First-principles data

CsGeI2Br [Pmmm], -1% uniaxial strain along [100] by DFT-PBE → maximum first-shell bond length around bromine 2.765 Å, mean lateral strain ε<sub>lat</sub> 0.178 %
fluorite-type CoSi2 [Fm-3m], +4.5% shear strain between [001] and [110] by PET-MAD-S 1.6 (machine-learned potential) → minimum optical phonon frequency ω<sub>min</sub> at the Γ point (imaginary modes negative) 294.6 cm⁻¹
tetragonal Ni<sub>2</sub>TlAl [P4/mmm] by DFT-PBE → formation energy from the elements 0.0 eV/atom
tetragonal Pr<sub>2</sub>MgSnO<sub>6</sub> [P4/mmm] by DFT-PBEsol → average DOS within approximately ±0.2 eV of the Fermi level 1.757 states/eV per atom, spin polarization near the Fermi level 100 %, max. atomic spin moment m<sub>s</sub> 1.921 μ_B
monoclinic ScIn<sub>3</sub>Ga<sub>2</sub>N<sub>6</sub> [Cm] by DFT-PBEsol (remark: doubtful) → harmonic average of the effective mass of holes over crystal directions 1.241 m_0
Tm2MnSi3 [P63/mmc] by DFT-PBE → formation energy from the elements -0.6 eV/atom
AuSn2Bi2 [C222] by r2SCAN+D3(BJ) → average DOS within approximately ±0.2 eV of the Fermi level 0.498 states/eV per atom
tetragonal FeCoNi [I4mm] by PET-OMat-S (machine-learned potential) → minimum optical phonon frequency ω<sub>min</sub> at the Γ point (imaginary modes negative) 146.3 cm⁻¹
rhombohedral FeAlO<sub>3</sub> [R32] by MACE-MPA-0 (machine-learned potential) (remark: not the ground state) → volume per atom 10 Å³/atom; vs observed: FeAlO3 (Pna21): volume = 9.85 Å³/atom (298 K, diffraction)
MgZn5O6 [P31m], -0.75% biaxial strain in the (0001) plane by optB88-vdW → harmonic average of the effective mass of holes over crystal directions 0.576 m_0
orthorhombic Ga<sub>3</sub>AlAs<sub>4</sub> [Pmm2], ε<sub>biax</sub> = +1% in the (100) plane by GFN1-xTB (tight binding) → volume per atom 24 Å³/atom
tetragonal YTaO<sub>4</sub> [I-4m2], using the ScTaO<sub>4</sub> cell parameters by vdW-DF2 (remark: doubtful) → average electron effective mass 0.46 m_0
spinel ZnGa<sub>2</sub>O<sub>4</sub> [Fd-3m] by DFT-PBEsol → volume per atom 10 Å³/atom
Ga3As2Sb [I-4m2] by DFT-PBE (remark: doubtful) → C<sub>44</sub> 42.07 GPa, polycrystalline Poisson's ratio ν (Hill average) 0.253, empirical Vickers hardness estimate 4.988 GPa, polycrystalline P-wave velocity 4.410 km/s, polycrystalline transverse sound velocity 2.537 km/s, Θ<sub>D</sub> (elastic) 283.4 K
TiF2Br2 [Cmmm], +2% biaxial strain in the (010) plane, other dimensions held by PBE+D3(BJ) → mean biaxial stress (tension positive) 2.683 GPa
full-Heusler NbFe<sub>2</sub>Al [Fm-3m] by GW (G₀W₀@PBEsol) (remark: doubtful: the step to a band edge, which was taken from another method's bands, may not hold here) → calculated direct gap E<sub>g</sub>,dir 0.247 eV
trigonal MnWSb<sub>2</sub> [P-3m1], under 3 GPa by DFT-PBEsol → volume per atom 19 Å³/atom
tetragonal InLiO [P4/mmm] by DFT-r2SCAN → minimum optical phonon frequency ω<sub>min</sub> at the Γ point (imaginary modes negative) 90.99 cm⁻¹
tetragonal BaTi<sub>2</sub>HfO<sub>6</sub> [P4/mmm], using the SrTi<sub>2</sub>HfO<sub>6</sub> cell parameters by DFT-PBE → average nearest-neighbor distance ⟨d<sub>NN</sub>⟩ 2.070 Å, mean bond length between the Ba site and its 12 nearest neighbours 2.897 Å
orthorhombic Nb<sub>2</sub>CN [Pmm2] by DFT-PBEsol → formation energy from the elements -0.9 eV/atom
rhombohedral Pb<sub>2</sub>SeTe [R-3m] by DFT-PBE → calculated direct gap E<sub>g</sub>,dir 0.486 eV; vs observed: PbSe0.5Te0.5 (alloy, Fm-3m): band gap = 0.3 eV (300 K, optical gap)
FePd [Pm-3m] by DFT-PBEsol (remark: not the ground state) → average DOS within approximately ±0.2 eV of the Fermi level 1.431 states/eV per atom, mean carrier speed at the Fermi energy 2.770 10⁵ m/s, spin polarization near the Fermi level -85.70 %, C<sub>11</sub> 126.4 GPa, C<sub>12</sub> 211.9 GPa, C<sub>44</sub> 84.45 GPa
wurtzite LiCl by DFT-PBE (remark: without LO-TO splitting) → top zone-centre optical mode 354 cm⁻¹; vs observed: LiCl (Fm-3m): highest zone-centre phonon = 201 cm⁻¹ (film, far-infrared transmission)
hexagonal Zr<sub>2</sub>Fe<sub>3</sub>Ge [P6<sub>3</sub>/mmc], ferromagnetic by DFT-PBE → formation energy from the elements -0.5 eV/atom
monoclinic LuGa<sub>2</sub>AlO<sub>6</sub> [Cm], ε<sub>biax</sub> = -1.5% in the (001) plane by PBE+D3(BJ) → volume per atom 11 Å³/atom
orthorhombic LiLaPbP<sub>2</sub> [Pmmm] by WC (remark: doubtful: it includes the strain energy of another functional's geometry) → formation energy from the elements -0.7 eV/atom
MnCoNi6 [P4/mmm], -1.6% biaxial strain in the (001) plane by DFT-PBEsol → lattice parameter along the a axis 3.431 Å, c 7.125 Å, calculated density 9.227 g/cm³, average nearest-neighbor distance ⟨d<sub>NN</sub>⟩ 2.426 Å, shortest Co–neighbor distance in the first coordination shell 2.426 Å, maximum first-shell bond length around cobalt 2.445 Å
LiAuCuAl [F-43m] by DFT-PBEsol → formation energy from the elements -0.3 eV/atom
hexagonal MnMoN<sub>2</sub> [P-6m2], under 3 GPa by DFT-PBEsol → average DOS within approximately ±0.4 eV of the Fermi level 0.473 states/eV per atom, max. atomic spin moment m<sub>s</sub> 1.978 μ_B
tetragonal MgHgCl<sub>4</sub> [P-4m2], under 4 GPa by PBE+D3(BJ) → volume per atom 22 Å³/atom
BaNaP6 [Cm] by RPBE+D3 → average DOS within approximately ±0.2 eV of the Fermi level 0.192 states/eV per atom
A-type Y<sub>2</sub>O<sub>3</sub>, shear strain of +4.5% between the [11-20] and [0001] directions by HSE06@PBE → calculated direct gap E<sub>g</sub>,dir 6.295 eV; vs observed: unstrained Y2O3 (Ia-3): band gap = 5.6 eV (approximate value)